First-principles data

r²SCAN+D3(BJ)-ATM gives monoclinic Ca2VN3 in C2/c a volume of 14.1 Å³ per atom.
DFT-PBEsol gives monoclinic Cd6S2Te3Se in Cm a volume of 29.8 Å³ per atom.
DFT-r2SCAN gives monoclinic Ca2MnN2 in C2/m (remark: not the ground state; doubtful: the cell isn't fully relaxed) a volume of 15.5 Å³ per atom.
r²SCAN+SOC predicts that trigonal Zr3VIn2C2 in P3m1 has a volume of 17.1 Å³ per atom.
optPBE-vdW gives CdMoN2 in P63/mmc a volume of 11.8 Å³ per atom.
DFT-PBEsol predicts that rhombohedral zinc cyanamide in R-3m has a volume of 10.5 Å³ per atom. Measurements on ZnCN2 (I-42d) find a volume of 13.16 Å³/atom (293 K, diffraction).
HSE12 gives RbPI6 in C2/m a volume of 49.3 Å³ per atom.
DFT-r2SCAN predicts that B19 MoRh has a volume of 14.5 Å³ per atom.
SCAN+rVV10 predicts that monoclinic SbS2 in C2/m (-0.5% (001) biaxial strain) has a volume of 23.1 Å³ per atom.
DFT-r2SCAN predicts that BeO in P42/mnm has a volume of 7.1 Å³ per atom. As measured, it has a volume of 6.97 Å³/atom (diffraction).
PET-OMAD-S (machine-learned potential) predicts that cubic Pd6SnPb in Fm-3m has a volume of 16.1 Å³ per atom.
r²SCAN+D3(BJ) predicts that BaSbAs in P3m1 has a volume of 32.1 Å³ per atom.
DFT (LDA) gives α-bismuth triborate (remark: doubtful: it relaxed to a cell whose proportions differ from the given one's by over 8%) a volume of 10.5 Å³ per atom. Experimentally, it has a volume of 11.13 Å³/atom (diffraction).
PET-MAD-S 1.6 (machine-learned potential) gives rhombohedral Mg3Au3Ge in R-3m a volume of 19.4 Å³ per atom.
r²SCAN+D3(BJ) gives monoclinic ThSe2Cl2 in C2/m (-3% (001) biaxial strain) a volume of 28.5 Å³ per atom.
DFT-r2SCAN gives PbNbNO2 in I4cm a volume of 14.1 Å³ per atom.
DFT (LDA) gives trigonal Mo2CrS2Se4 in P3m1 (-3% (0001) biaxial strain) (remark: not the ground state; doubtful) a volume of 17.7 Å³ per atom.
DFT-PBEsol predicts that rhombohedral PbCrF6 in R-3 (remark: doubtful) has a volume of 15.3 Å³ per atom.
DFT-r2SCAN gives monoclinic lanthanum hafnate in C2/m a volume of 18.1 Å³ per atom.
DFT-PBEsol predicts that orthorhombic GaY4N5 in Imm2 has a volume of 16.4 Å³ per atom.
BEEF-vdW predicts that tetragonal CaSnS2 in P4/mmm (-3% (001) biaxial strain) has a volume of 23.6 Å³ per atom.
DFT-HSE06 gives MnTe in Cmc21 (+2.4% uniaxial strain along [100]) a volume of 32.6 Å³ per atom. Experiment gives unstrained MnTe (P63/mmc) a volume of 25.70 Å³/atom (300 K, diffraction).
r²SCAN+D3(BJ) gives InGaTe3 in Cmc21 (+1.5% uniaxial strain along [100]) a volume of 32.4 Å³ per atom.
DFT (LDA) gives cubic Cu3SbS4 in P-43m a volume of 18.4 Å³ per atom. Experiment gives Cu3SbS4 (I-42m) a volume of 19.49 Å³/atom (diffraction).
DFT-PBEsol predicts that rhombohedral Mg2SnZn2O5 in R3m has a volume of 12.9 Å³ per atom.
PET-OMAD-S (machine-learned potential) gives hexagonal Cd3AlB8 in P6/mmm a volume of 10.5 Å³ per atom.
DFT-r2SCAN gives cubic Ba2TiNbO6 in Fm-3m (under 6 GPa) a volume of 12.9 Å³ per atom.
DFT-r2SCAN gives hexagonal Ti2Si in P63/mmc a volume of 15.0 Å³ per atom.
DFT-HSE06 gives orthorhombic NbIrCuPt in Pmmm a volume of 14.6 Å³ per atom.
MS0 gives Cr3Si-type Mo3Pt a volume of 15.3 Å³ per atom. In experiments on Mo3Pt (Pm-3n), the volume is 15.50 Å³/atom (diffraction).
DFT-r2SCAN gives tetragonal Ti2Ir in I4/mcm a volume of 16.9 Å³ per atom.
DFT-HSE06 gives tetragonal Cu3AsS4 in I-42m a volume of 18.5 Å³ per atom. Experiment gives Cu3AsS4 (Pmn21) a volume of 18.27 Å³/atom (diffraction).